Computed values

SrMg2N2 [P-3m1] / DFT-r2SCAN / ΔEf -0.87 eV per atom
Sr2NiO3Cl [P4/nmm] / r2SCAN+rVV10 / ΔEf -2.42 eV per atom
CsRh₂Te₂ [I4/mmm, #139] / DFT-PBE / ΔEf -0.45 eV per atom
Mg3Fe3O4(BO3)2 [P2/m] / DFT-r2SCAN / ΔEf -2.37 eV per atom
FeNi₂Pt [I4̄m2, #119] / DFT-PBE / ΔEf -0.16 eV per atom
La₂Au₂Sn [P4/mbm, #127] / DFT-PBE / ΔEf -0.86 eV per atom
H₃POF₆ [R3, #146] / DFT-PBE / ΔEf -2.02 eV per atom
Cr₂Fe₃NiPt₂ [Pm, #6] / DFT-r2SCAN / ΔEf -0.17 eV per atom
Mg3GeSe4 [I4/mmm] / r2SCAN+rVV10 / ΔEf -1.13 eV per atom
Eu2PBr [R-3m] / r2SCAN+rVV10 / ΔEf -1.83 eV per atom
Y₃Pd₄ [R3̄, #148] / DFT-r2SCAN / ΔEf -0.93 eV per atom [lab value: formation enthalpy = -650 kJ/mol, or -0.962 eV per atom (give or take 0.038, by direct-synthesis calorimetry)]
AlCr2AsO8 [Imm2] / DFT-r2SCAN / ΔEf -2.16 eV per atom
MgV2O5 [Cmcm] / DFT-r2SCAN / ΔEf -2.73 eV per atom
KPd₂Sb₂ [I4/mmm, #139] / DFT-r2SCAN / ΔEf -0.50 eV per atom
SbCl5 [P63/mmc] / r2SCAN+D4 / ΔEf -0.86 eV per atom
HfIrB [Pnma] / DFT-r2SCAN / ΔEf -0.85 eV per atom
Pb2PdCl6 [P-1] / r2SCAN+rVV10 / ΔEf -1.17 eV per atom
Rb2CrVCl6 [I4/m] / r2SCAN+U+rVV10 / ΔEf -1.81 eV per atom
Ba₂CuNiO₄ [I4̄2m, #121] / DFT-PBE / ΔEf -1.60 eV per atom
Sc₂OsPt [Fm3̄m, #225] / DFT-r2SCAN / ΔEf -0.91 eV per atom
CePt₂SiP [P4/nmm, #129] / DFT-PBE / ΔEf -1.05 eV per atom
K₃Ba₂CaBi₃ [Imm2, #44] / DFT-PBE / ΔEf -0.65 eV per atom
CoNiB [Fmmm, #69] / DFT-r2SCAN / ΔEf -0.22 eV per atom
Rh₅Ga₂Si [Pbam, #55] / DFT-r2SCAN / ΔEf -0.68 eV per atom